DFT results

SevenNet-l3i5 (machine-learned potential) gives titanium(II) oxide in P63/mmc a ΔE (vs. C2/m phase) of 42.20 meV/atom. B3LYP gives Al2NP in P3m1 (+2% biaxial strain in the (0001) plane, other dimensions held) a calculated lowest direct bandgap of 1.002 eV. DFT-PBEsol gives yttrium platinum bismuth in F-43m (-3% biaxial strain in the (111) plane) a mean atomic volume of 23.7 Å^3/atom. DFT-PBEsol gives TaNbNi2Al4 in Cm (+2.25% biaxial strain in the (001) plane) a DOS near EF (about ±0.2 eV) of 0.778 states/eV per atom, a strain-induced change in total energy of 6.061 meV/atom and a mean in-plane normal stress in the tension-positive convention of 2.914 GPa. MACE-MPA-0 (machine-learned potential) predicts that Pb8S3Se5 in Pmmm has a formation energy from the elements of -0.56 eV/atom. DFT-PBEsol gives magnesium germanium nitride in R3m (+1.6% biaxial strain in the (0001) plane) a cell length a of 3.251 Å, a cell parameter along the c axis of 16.10 Å, a theoretical density of 4.225 g/cm3, a nearest-neighbor distance averaged over all atoms of 1.888 Å, a shortest Mg–X distance (X in the first shell) of 2.010 Å and a distance from Mg to its farthest first-shell neighbor of 2.143 Å. When unstrained MgGeN2 (Pna21) is measured, the density is 4.41 g/cm³ (X-ray density, X-ray powder diffraction). GFN1-xTB (tight binding) predicts that In3PAs2 in Imm2 has a bulk modulus K of 57 GPa. DFT-PBEsol predicts that Mg2AsCl in P3m1 (-1.2% biaxial strain in the (0001) plane) has a cell length a of 3.984 Å, a cell parameter along the c axis of 6.536 Å, a theoretical density of 2.939 g/cm3, a nearest-neighbor distance averaged over all atoms of 2.525 Å, a shortest As–X distance (X in the first shell) of 2.567 Å and a distance from As to its farthest first-shell neighbor of 2.656 Å. HSE06@PBE gives SbI3Cl8 in P-1 a calculated lowest direct bandgap of 1.874 eV. DFT-r2SCAN predicts that monoclinic bismuth trioxide (+3% biaxial strain in the (010) plane) has a distance from O to its farthest first-shell neighbor of 2.679 Å and a lattice strain perpendicular to the (010) planes of -2.955 %. PET-OMAD-S (machine-learned potential) gives ordered Ge0.75Si0.25O2 in Cmmm a mean atomic volume of 9.0 Å^3/atom. HSE03 predicts that Ga3InTeSe3 in P3m1 (+1.2% shear strain between [1-100] and [11-20]) has a calculated lowest direct bandgap of 0.810 eV. BLYP gives an ultrathin sheet of TiSSe (-2.4% biaxial strain in its plane) (remark: doubtful) a vacuum work function of 5.08 eV. DFT-PBE gives CdPbSe2 in Pmn21 a mean atomic volume of 29.3 Å^3/atom. DFT-r2SCAN predicts that Al2YLaO6 in P4/mmm has a conduction-band effective mass of 0.52 m_e. DFT-PBE predicts that ordered CsCl0.5Br0.5 in P4/mmm has a lowest q = 0 optical phonon frequency ν_opt (minus sign if imaginary) of 29.40 1/cm, a relative permittivity εr (electronic contribution, averaged over directions) of 2.845, a directionally averaged long-wavelength refractive index of 1.687 and an optical birefringence (extraordinary minus ordinary) of -0.003. SevenNet-l3i5 (machine-learned potential) predicts that TiSnSr2O6 in I4/m has a mean atomic volume of 13.0 Å^3/atom. DFT-PBE gives NdLaH6 in R-3m (-2% uniaxial strain along [11-20]) a mean atomic volume of 10.1 Å^3/atom. PBE+D3(BJ) gives sulphotsumoite (Bi3Te2S) a C44 of 32.12 GPa. DFT (LDA) gives CoMnAs4 in P2/m (-2% biaxial strain in the (001) plane) a DOS near EF (about ±0.2 eV) of 0.443 states/eV per atom, an electron spin polarization in an energy window around EF of -49.10 % and a largest on-site spin moment of 0.541 μ_B. DFT-r2SCAN gives beta-tin Si in I41/amd a mean atomic volume of 15.3 Å^3/atom. Measurements on Si (Fd-3m) find a volume of 20.02 Å³/atom (diffraction). Stillinger-Weber (force field) gives Zn2Cd3S3Se2 in R3m (-4.5% uniaxial strain along [1-100], other dimensions held) a strain-induced change in total energy of 18.45 meV/atom and a tension-positive uniaxial stress of -5.487 GPa. MACE-MPA-0+D3(BJ) (machine-learned potential) gives Cu2Li7N3 in R-3m a mean atomic volume of 10.5 Å^3/atom. DFT-PBE predicts that Hf2GeO6 in P-3m1 has a direction-averaged hole mass mh (harmonic mean) of 0.967 m_e. MACE-MPA-0 (machine-learned potential) gives NiFe3B4 in Cm (-1% uniaxial strain along [100]) a strain-induced change in total energy of 0.527 meV/atom and a tension-positive uniaxial stress of -2.134 GPa. DFT-r2SCAN gives ordered Ru2Sb0.5P0.5 in P4mm (on the lattice of Ru4AsP) a calculated band gap of 0.00 eV. DFT-PBEsol predicts that TiHfO4 in F-43m (+0.5% biaxial strain in the (001) plane) has a strain-induced change in total energy of 0.242 meV/atom and a mean in-plane normal stress in the tension-positive convention of 0.291 GPa. AM05 predicts that Zn4MgS3Se2 in R3m (+2.4% uniaxial strain along [1-100], other dimensions held) has a conduction-band effective mass of 0.15 m_e. PBE+D3(BJ) predicts that TiCl4 in P2/c (remark: doubtful) has a conduction-band effective mass of 3.79 m_e. GFN1-xTB (tight binding) gives alpha-germanium a Vickers hardness (empirical model) of 5.024 GPa, a speed of sound (longitudinal, polycrystalline) of 4.796 km/s, a polycrystalline shear wave velocity of 2.593 km/s and an elastic-constant Debye temperature TD of 297.2 K. When it is measured, the Knoop hardness is 750 kgf/mm² (25 g load, orientation-dependent), the longitudinal speed of sound is 5400 m/s (low frequency), the transverse speed of sound is 3.18 km/s (298 K, quasi-isotropic) and the Debye temperature is 374 K (diamond, 300 K). DFT (LDA) gives Zr3HfO8 in P4/mmm (at 6 GPa) (remark: doubtful) a direction-averaged hole mass mh (harmonic mean) of 0.708 m_e. DFT-PBE gives Re3MoS4Te4 in R3m (+1.5% biaxial strain in the (0001) plane) a DOS near EF (about ±0.4 eV) of 0.266 states/eV per atom, a strain-induced change in total energy of 3.905 meV/atom and a mean in-plane normal stress in the tension-positive convention of 1.848 GPa.